DFT results

At the r²SCAN level, orthorhombic perovskite MgTiO3 shows an enthalpy of formation of -3.21 eV per atom. In experiments on MgTiO3 (R-3), the formation enthalpy is -1572 kJ/mol (powder, 298 K, quoted from thermochemical tables). According to PBEsol+D3(BJ), the (100) surface of Li2SrSnSe4 (I-42m) (10.5-Å-thick slab) (remark: doubtful: it includes the strain energy of another functional's geometry) has a surface formation energy of 0.69 J m-2. According to GGA-PBEsol, the (10-10) surface of Sc4RhPd2Ga (R-3m) (4.0-Å-thick slab) has a work function of 3.32 eV. At the r2SCAN+SOC level, the (001) surface of MgAg3ZnGa (P21/m) (8.9-Å-thick slab) shows an average DOS within approximately ±0.2 eV of the Fermi level of 0.299 states/eV per atom. According to GGA-PBEsol, the (11-20) surface of BaNbRhO6 (P312) (5.3-Å-thick slab) has an ionization potential (IP) of 5.76 eV. At the HSE level, the (110) surface of CoPt2Cu (P4/mmm) (3.8-Å-thick slab) shows a calculated energy band gap of 0.00 eV. At the GGA-PBEsol level, MnIr3 (Pm-3m) shows an average volume per atom of 13.5 A^3/atom. According to r²SCAN, TiRh6Au2 (Immm) has an average volume per atom of 14.7 A^3/atom. According to GGA-PBEsol, the (10-10) surface of Sc3RuPt2 (P-3m1) (15.8-Å-thick slab) has a calculated energy band gap of 0.00 eV. At the PET-MAD-S 1.6 (machine-learned potential) level, Ba2Pt6GeAs (R-3m) shows a bulk modulus K of 120 GPa. At the GGA-PBEsol level, Hg substituting for Ga (next to 3 P and 1 Sb) in Ga2Al2P3Sb (Pm) (1 in 8) shows an energy of substitution of 1.30 eV. According to HISS, Pt13Ag3 (Amm2) has an average DOS within approximately ±0.4 eV of the Fermi level of 0.768 states/eV per atom.